Simulation summary

compound, symmetry, case, theory, remark, result, expt.
InGa4As2Sb3, R3m, +1.5% uniaxial strain along [0001], HISS, doubtful, calculated min. direct gap 0.397 eV, -
orthorhombic In2Ga2AlP5, "Imm2, orthorhombic", -, HISS, -, calculated min. direct gap 2.293 eV, -
triclinic Ag4Zn2Si2Se3S5, "P1, triclinic", -, PBEsol, -, calculated min. direct gap 1.385 eV, -
tetragonal Lu2CrO6, "I-42m, tetragonal", on the lattice of Lu2MoO6, mBJ, -, calculated min. direct gap 3.056 eV, -
tetragonal AgCuHgGeSe4, "I-4, tetragonal", +0.5% biaxial strain in the (100) plane, HSE06, -, calculated min. direct gap 0.408 eV, -
monoclinic N, "C2/c, monoclinic", -2% uniaxial strain along [001], TASK, -, calculated min. direct gap 8.702 eV, "N2 (Pa-3): optical gap 8.5 eV (film, 6 K, VUV absorption)"
monoclinic Rb2InSbTe4, "P2/m, monoclinic", -, HSE06, -, calculated min. direct gap 1.390 eV, -
tetragonal perovskite BaPbO3, -, -, HSE06, -, calculated min. direct gap 0.356 eV, -
rhombohedral BaTiF6, "R-3m, rhombohedral", "+2.4% uniaxial strain along [11-20], other dimensions held", B3PW91, -, calculated min. direct gap 6.973 eV, -
monoclinic Tl3In2Cl2Br3, "Cm, monoclinic", +1.2% biaxial strain in the (001) plane, RS-DDH, -, calculated min. direct gap 3.182 eV, -
tetragonal GeSe2, "I-42d, tetragonal", -, HSE06, -, calculated min. direct gap 2.788 eV, GeSe2 (P21/c): band gap 2.5 eV (crystalline)
rhombohedral BeZnSe2, "R3m, rhombohedral", +2% uniaxial strain along [0001], LDA, -, calculated min. direct gap 1.902 eV, -
hexagonal RbY2TlS4, "P-6m2, hexagonal", -, HSE06, -, calculated min. direct gap 3.731 eV; hole effective mass (harmonic mean over directions) 0.969 mₑ, -
rhombohedral K2RbBiF6, "R3, rhombohedral", -, HSE06, -, calculated min. direct gap 6.257 eV, -
orthorhombic CdPb2S3, "Immm, orthorhombic", "+1.6% biaxial strain in the (001) plane, other dimensions held", v2-sregTM, -, calculated min. direct gap 1.389 eV, -
trigonal SrPtWO6, "P312, trigonal", -, HISS, -, calculated min. direct gap 4.270 eV, -
orthorhombic CdZn2O3, "Cmc2_1, orthorhombic", -, revM11, -, calculated min. direct gap 7.647 eV, -
trigonal YGa4ScN6, "P3m1, trigonal", -, GW (G0W0@PBE), -, calculated min. direct gap 2.947 eV, -
orthorhombic InSe, "Pnnm, orthorhombic", -, PBEsol, doubtful: it relaxed to a cell whose proportions differ from the given one's by over 8%, calculated min. direct gap 1.015 eV, "InSe (rhombohedral, R3m): smallest direct gap 1.35 eV"
tetragonal ScGaAlN3, "I4mm, tetragonal", +0.8% uniaxial strain along [001], r2SCAN, -, calculated min. direct gap 1.249 eV, -
rhombohedral Ca2AgO6I, "R3, rhombohedral", +3% uniaxial strain along [1-100], HSE06, -, calculated min. direct gap 2.909 eV, -
HfGeO4, P21212, -, DD-RSH-CAM, -, calculated min. direct gap 6.286 eV, -
orthorhombic BaSrO4, "Cmmm, orthorhombic", +1% biaxial strain in the (100) plane, LDA, -, calculated min. direct gap 2.256 eV, -
rhombohedral NaIrS2, "R-3m, rhombohedral", -, LC-ωPBE, -, calculated min. direct gap 7.597 eV, -